Calculated properties

Calculations on Ti3VCr2N6 (C2/m) with r2SCAN+rVV10 (remark: doubtful: the reference from which the result counts may be unsound) yield an energy relative to the composition-weighted average of TiCrN2 and TiVN2 in their R-3m forms of 10.51 meV atom⁻¹.
With HISS+SOC, we obtain for orthorhombic calcium zirconium trioxide (Cmcm, no. 63) an elastic-constant Debye temperature T_D of 557.9 K.
With evGW0@PBEsol, we obtain for tetragonal InAlP2 (P-4m2, no. 115) (+2% equibiaxial strain in (001)) a computed minimum vertical band gap of 2.372 eV. Experimentally, Al0.5In0.5P (alloy, F-43m) has a smallest direct gap of 2.69 eV (film, 5 K).
Calculations on tetragonal Zr2As (I4/mmm, no. 139) (at a pressure of 16 GPa) with r2SCAN+rVV10 yield an electronic DOS in a window of about ±0.2 eV centered on the Fermi energy of 0.498 states/eV per atom.
Calculations on CaNbB4 (P6/mmm) with GGA-PBEsol yield an elastic stiffness c33 of 364.9 GPa, an elastic stiffness c44 of 168.2 GPa, an orientationally averaged unscreened plasma frequency of 4.435 eV, an in-plane Drude plasma frequency of 4.894 eV, a Drude plasma energy ħω_p along the c axis of 3.331 eV and an orientation-averaged ρλ product of 12.71 10⁻¹⁶ Ω m².
With r²SCAN, we obtain for hexagonal AlB2N3 (P63mc, no. 186) (at a pressure of 4 GPa) a volumetric strain of -1.321 %.
Calculations on KIn4 (I4/mmm) with GGA-PBEsol yield a lowest optical phonon frequency at Γ (imaginary shown as negative) of 37.85 cm^-1, an e-ph resistivity at room temperature (I ∥ ab) of 14.72 μΩ-cm, a phonon resistivity ρ_ph parallel to c at room temperature of 46.86 μΩ-cm, an EPC constant λ of 0.368 and an electronic MFP λ_e (T = 300 K) of 12.08 nm.
Calculations on trigonal cadmium(II) telluride (P3m1, no. 156) with GW (G₀W₀@PBE) yield a computed E_gap of 1.5 eV. When CdTe (zincblende, F-43m) is measured, the band gap is 1.56 eV (300 K).